Calculated properties

Q: What does DFT (LDA) give for monoclinic SrPbBr4 (space group #12)?
A: The volume is 33.4 Å³/atom.

Task: estimate the DFT (PBEsol) result for orthorhombic ScAgAlSn (space group #47) (on the lattice of ScAgGaSn).
Answer: phonon-limited resistivity at 300 K 11.7 μΩ cm

Task: estimate the DD-r2SCANH result for Sn3ZrSe8 (space group P-3m1).
Answer: calculated band gap 1.23 eV

Task: estimate the hybrid DFT (HSE06) result for monoclinic Ti2TaMoNb2C6 (space group #5) (-1.5% biaxial strain in the (001) plane).
Answer: density of states within about 0.4 eV of the Fermi level 0.247 states/eV per atom, energy relative to the unstrained cell 10.33 meV/atom and mean in-plane stress, positive in tension -10.72 GPa

Task: estimate the r2SCAN+rVV10 result for Mn2CoAl (space group F-43m) (-1.5% biaxial strain in the (110) plane).
Answer: energy relative to the unstrained cell 6.272 meV/atom and mean in-plane stress, positive in tension -5.402 GPa

Task: estimate the vdW-DF3-opt1 result for orthorhombic ordered TlAuSe0.5Te0.25S0.25 (space group #44).
Answer: calculated smallest direct gap 0.626 eV

Measurements on unstrained GaS (beta polytype, hexagonal, P63/mmc) find a band gap of 2.53 eV (300 K, photomodulated reflectance).
Q: What does DSH give for beta-gallium(II) sulfide (space group #194) (+2.4% shear strain between [1-100] and [0001])?
A: The calculated band gap is 2.92 eV.

Task: estimate the MS1 result for tetragonal Hf2WSb (space group #123).
Answer: energy of formation -0.22 eV/atom

Task: estimate the hybrid DFT (HSE06) result for orthorhombic ordered In0.5Al0.5P0.5As0.5 (space group #25) (-0.75% uniaxial strain along [001]).
Answer: calculated smallest direct gap 1.657 eV, energy relative to the unstrained cell 0.288 meV/atom and uniaxial stress, positive in tension -0.504 GPa

Task: estimate the r2SCAN+rVV10 result for SnSb2Te4 (space group R-3m) (+1.2% biaxial strain in the (0001) plane).
Answer: energy relative to the unstrained cell 2.150 meV/atom and mean in-plane stress, positive in tension 0.863 GPa

Task: estimate the hybrid DFT (HSE06) result for rhombohedral LaPdAuAg (space group #160).
Answer: calculated band gap 0.00 eV

Task: estimate the DFT (PBEsol) result for cubic TiTaMnNi (space group #216).
Answer: lowest optical phonon at the zone centre (negative if imaginary) 175.4 cm⁻¹

Task: estimate the PET-MAD-S 1.6 (machine-learned potential) result for trigonal TlCdRhBr6 (space group #149) (remark: without LO-TO splitting).
Answer: top optical phonon 237 cm-1

Task: estimate the DFT (r2SCAN) result for cubic HfNbMo2 (space group #225).
Answer: phonon-limited resistivity at 300 K 12.8 μΩ cm

Task: estimate the AM05 result for triclinic NaICl (space group #1) (remark: doubtful: it includes the strain energy of another functional's geometry).
Answer: energy of formation -1.05 eV/atom

Q: What does PET-OMat-S (machine-learned potential) give for trigonal InAl2NAs2 (space group #156) (-1.5% biaxial strain in the (0001) plane)?
A: The energy relative to the unstrained cell is 5.017 meV/atom and the mean in-plane stress, positive in tension is -2.620 GPa.

Experiment gives unstrained MgCO3 (magnesite, R-3c) a density of 3 g/cm³ (288 to 293 K).
Q: What does DFT (r2SCAN) give for trigonal magnesium carbonate (space group #150) (+1% uniaxial strain along [0001])?
A: The lattice constant a is 4.609 Å, the lattice constant c is 7.691 Å, the density is 2.969 g/cm³, the mean distance to the nearest neighbour is 1.453 Å, the shortest distance from Mg to its first shell of neighbours is 2.094 Å and the longest distance from Mg to its first shell of neighbours is 2.133 Å.

Q: What does WC give for Heusler Co2MnSb (space group Fm-3m)?
A: The density of states within about 0.2 eV of the Fermi level is 0.578 states/eV per atom, the mean Fermi velocity is 3.202 10⁵ m/s, the spin polarisation near the Fermi level is -23.31 % and the largest spin moment on one atom is 3.378 μB.

Q: What does DFT (r2SCAN) give for tetragonal CaScPt2Al (space group #119)?
A: The phonon-limited resistivity at 300 K is 22.3 μΩ cm.

Task: estimate the PET-OMat-S+D3(BJ) (machine-learned potential) result for rhombohedral magnesium telluride (space group #166) (+2% uniaxial strain along [11-20], other dimensions held).
Answer: energy relative to the unstrained cell 2.047 meV/atom and uniaxial stress, positive in tension 1.006 GPa

Q: What does DFT (PBEsol) give for rhombohedral FrBe2BO3F2 (space group #155) (-2% biaxial strain in the (0001) plane) (remark: without LO-TO splitting)?
A: The top optical phonon is 1332 cm-1.

Q: What does DFT (r2SCAN) give for orthorhombic BeZn4Se3Te2 (space group #44) (-1.5% uniaxial strain along [010], other dimensions held)?
A: The static permittivity is 9.6.

Q: What does PET-OMAD-S (machine-learned potential) give for tetragonal ordered InP0.25As0.5Sb0.25 (space group #115)?
A: The elastic constant C44 is 31.72 GPa, the Poisson's ratio (Hill average) is 0.306, the Vickers hardness (empirical estimate) is 3.494 GPa, the longitudinal speed of sound in a polycrystal is 3.899 km/s, the transverse speed of sound in a polycrystal is 2.059 km/s and the elastic Debye temperature is 223.1 K.

Task: estimate the MACE-MPA-0 (machine-learned potential) result for zinc-blende beryllium sulfide (+1% biaxial strain in the (111) plane).
Answer: energy relative to the unstrained cell 2.096 meV/atom and mean in-plane stress, positive in tension 2.270 GPa